Crystal & Symmetry & Case & Functional & Average volume per atom [A^3/atom] & experimental value \\
\hline
Mg3ZnO4 & Pm-3m & +1.6% biaxial strain in the (001) plane & SCAN & 10 & - \\
trigonal Ru2Ta2CN3 & P3m1 & - & MACE-MPA-0 (machine-learned potential) & 11 & - \\
willemite-II Si3N4 & I-43d & P = 4 GPa & PET-MAD-S 1.6 (machine-learned potential) & 9 & Si3N4 (P63/m) at ambient pressure: volume = 10.39 Å³/atom (200 K, diffraction) \\
hexagonal AgY6Mg & P-6m2 & - & PBE+SOC & 29 & - \\